Formula  Symmetry  experiment  Theory  Mean atomic volume [A^3/atom]
Cs2Cu2HfTe4  C222  -  HSE06 hybrid DFT  34.7
bromine (Br)  C2/m  Br (Cmce): volume = 32.99 Å³/atom (170 K, diffraction)  HSE06+D3(BJ)  33.8